Simulation summary

* L10 PdAu in #123: r²SCAN heat of formation -0.10 eV per atom
* K3Bi3Se4S2 in #164: r²SCAN mass per unit volume 5.29 g/cm3, energy relative to competing phases 4 meV atom⁻¹, E_coh per atom 3.04 eV per atom
* BiW2Se2S2BrCl2 in P1, P on S's site: the study of a defect (r2SCAN+rVV10, against HSE06's band edges, with one trapped carrier's self-interaction removed) defect formation energy E_f (E_F at midgap, most favorable chemical potentials) 0.52 eV
* ordered K0.5Na0.5ZnHTe in #11: r2SCAN+rVV10 average volume per atom 24.2 Å³ per atom
* ordered CsIn0.5Al0.5F3 in #225: HSEsol average volume per atom 17.9 Å³ per atom
* Bi2O2S in Pnnm: r²SCAN heat of formation -1.04 eV per atom
* cubic antiperovskite Ca3SbN, (110) face: r²SCAN valence band maximum below the vacuum level 1.95 eV
* Li2BiSbO6 in #13, (110) face: r²SCAN (remark: may be polar) E_surf 1.14 J/m2
* Tl(IO3)(SeO4) in #4: r2SCAN+rVV10 energy cost of exfoliation per unit area (ΔE_exf) 8.5 meV/Å², exfoliation energy E_exf (dispersion term omitted) -6.1 meV/Å²
* BaBeSi in #194, (11-24) face: r2SCAN+rVV10 E_surf 0.86 J/m2
* Cu3AsSe2S2 in #5, (101) face: r²SCAN electron work function 5.43 eV
* Cd4PoSe3 in I-42m, (001) surface: r²SCAN E_surf 0.38 J/m2
* NaLiTa7C6N2 in #156: r²SCAN average volume per atom 12.0 Å³ per atom
* HfN in P63/mmc, (10-11) surface: r²SCAN electron work function 3.15 eV; vs experimental value: HfN (Fm-3m): work function 3.7 eV
* BaScGe in #139: r²SCAN average volume per atom 30.5 Å³ per atom
* BaSi5PN9 in #8: a fit to the RPA's screening (on r2SCAN's bands) inverse screening length 1.41 Å⁻¹
* Y2BiO2 in #139: r²SCAN total magnetic moment per atom 0.00 Bohr magnetons per atom
* Pb2AlNbO6 in #225: r²SCAN heat of formation -2.36 eV per atom
* AlCr4Te4 in #87: r²SCAN average volume per atom 22.8 Å³ per atom
* LuHfN2 in #166: PBEsol compression modulus 237 GPa
* CaMo2As2 in #187: r²SCAN compression modulus 59 GPa
* CsRbBa2Hf2Ta2O12 in P-4m2: r²SCAN shear modulus μ 112 GPa, E 277 GPa
* orthorhombic silver(I) chromate: r²SCAN average volume per atom 13.7 Å³ per atom; vs experimental value: volume 13.99 Å³/atom (diffraction)
* ordered Mg0.2Zn0.8Co2Si in #83: r²SCAN (remark: the magnetic order is undecided) maximum atomic magnetic moment μ_max 0.65 μ_B, magnetization 0.00 T, absolute DOS spin polarization at E_F 0.00 %, energy gain of the FM state over the most stable alternative spin configuration -15 meV per magnetic atom